Formula; Symmetry; System; Functional; Remark; Result; experiment
Li4MnO6Ru; C2; -; PBE+U; -; formation energy -2.04 eV/atom; -
ordered Mo0.5W0.5O3; Amm2; -1.6% biaxial strain in the (001) plane; DFT-PBEsol; doubtful; hole mass (harmonic mean over directions) 1.508 m_e; -
Co3FeGeSi3; R3; -; DFT-PBE; -; formation energy -0.46 eV/atom; -
cubic perovskite CsI3Pb; -; -; GW (G₀W₀@PBE); -; calculated smallest direct gap 2.064 eV; -
Li2O6SbTa; R3; +2.4% biaxial strain in the (11-20) plane; RPBE; doubtful; hole mass (harmonic mean over directions) 2.529 m_e; -
Mo2W; P-3m1; +2.4% biaxial strain in the (0001) plane; DFT (LDA); -; "density of states within about 0.2 eV of the Fermi level 0.602 states/eV per atom; mean Fermi velocity 6.981 10⁵ m/s"; -
CdI2; -; sheet; DFT-r2SCAN; without LO-TO splitting; highest zone-center phonon frequency 146 cm-1; -
S4Se2Sn3; P3m1; -; PBE0@PBE; -; calculated smallest direct gap 2.584 eV; -
HgPbSSe; P3m1; -; DFT-PBEsol; -; "density 6.787 g/cm³; mean distance to the nearest neighbour 2.654 Å; lattice constant a 4.346 Å; lattice constant c 7.760 Å; mean distance from the Hg site to its 4 nearest neighbours 2.638 Å"; -
LaO2SeTi; P4/mmm; -; SevenNet-0 (machine-learned potential); -; "elastic constant C44 15.82 GPa; Poisson's ratio (Hill average) 0.357"; -
Cd4Hg2SSe5; P3m1; -; Stillinger-Weber (force field); -; "shear modulus (Hill average) 27.75 GPa; Young's modulus (Hill average) 71.16 GPa; elastic constant C11 93.53 GPa; elastic constant C12 36.32 GPa; elastic constant C13 33.04 GPa; elastic constant C33 98.18 GPa"; -
ordered CdS0.5Se0.5; Pmn21; -; DFT-PBE; -; "density 5.000 g/cm³; mean distance to the nearest neighbour 2.598 Å; lattice constant a 4.288 Å; lattice constant b 8.589 Å; lattice constant c 6.058 Å; mean distance from the Cd site to its 4 nearest neighbours 2.627 Å"; -
InSb; P4/mmm; started as P4/mmm; optB88-vdW; -; volume 29.3 Å³/atom; InSb (F-43m): volume = 33.85 Å³/atom (diffraction)
LuMg6Sc; P-6m2; +5.4% shear strain between [11-20] and [0001]; DFT-PBEsol; -; "density of states within about 0.2 eV of the Fermi level 0.856 states/eV per atom; energy relative to the unstrained cell 3.635 meV/atom; shear stress 0.989 GPa"; -
AlCu2Ti; P4/mmm; -; MACE-MPA-0 (machine-learned potential); doubtful: it relaxed to a cell whose proportions differ from the given one's by over 8%; "elastic constant C44 74.44 GPa; Poisson's ratio (Hill average) 0.296; longitudinal speed of sound in a polycrystal 5.693 km/s; transverse speed of sound in a polycrystal 3.066 km/s; elastic Debye temperature 421.6 K"; -
LiH; Fm-3m; -; DFT-PBE; -; volume 8.2 Å³/atom; volume = 8.16 Å³/atom (diffraction)